[r²SCAN+U] cubic perovskite SrCrO3 (space group Pm-3m): formation energy from the elements = -2.62 eV atom⁻¹
[r²SCAN+rVV10] Pb3 Sb2 (space group R3̄m, rhombohedral): formation energy from the elements = -0.04 eV atom⁻¹
[r²SCAN+rVV10] Au1 Sn4 (space group P4/mcc, tetragonal): formation energy from the elements = 0.07 eV atom⁻¹; vs experiment: Au1 Sn4 (phase not stated): formation enthalpy -9.25 kcal/mol (298.15 K)
[HSE06] Be1 K1 P1 (space group P4/nmm, tetragonal): formation energy from the elements = -0.45 eV atom⁻¹
[r²SCAN] ZnTlAs (space group P63/mmc): formation energy from the elements = -0.16 eV atom⁻¹
[r²SCAN+rVV10] F4 Pt1 (space group Fdd2, orthorhombic): formation energy from the elements = -1.46 eV atom⁻¹; vs experiment: formation enthalpy -681.2 kJ/mol (at 298 K, by solution calorimetry)
[r²SCAN] Cr1 N3 Rb3 (space group C2/m, monoclinic): formation energy from the elements = -0.37 eV atom⁻¹
[r²SCAN+rVV10] Br4 F3 Ge2 Y1 (space group P6̄m2, hexagonal): formation energy from the elements = -1.74 eV atom⁻¹
[r²SCAN] CaZr2TiN4 (space group Cmmm): formation energy from the elements = -1.82 eV atom⁻¹
[PBE] Cl2 H4 Y3 (space group P3̄m1, trigonal): formation energy from the elements = -1.22 eV atom⁻¹
[PBEsol] Fe1 P4 Tc2 (space group C2/m, monoclinic): formation energy from the elements = -0.64 eV atom⁻¹
[PBEsol] Al1 C2 Sc2 Ta1 (space group P6₃/mmc, hexagonal): formation energy from the elements = -0.68 eV atom⁻¹
[r²SCAN] B2 Mg1 O6 Sr2 (space group R3̄m, rhombohedral): formation energy from the elements = -3.04 eV atom⁻¹
[r²SCAN] Ca2Pd (space group Pnma): formation energy from the elements = -0.51 eV atom⁻¹
[PBEsol] Ac1 Al2 Si2 (space group P3̄m1, trigonal): formation energy from the elements = -0.37 eV atom⁻¹
[vdW-DF3-opt2] Ag3 Cl4 Cs5 (space group P3̄m1, trigonal), spin-unpolarized: formation energy from the elements = -1.42 eV atom⁻¹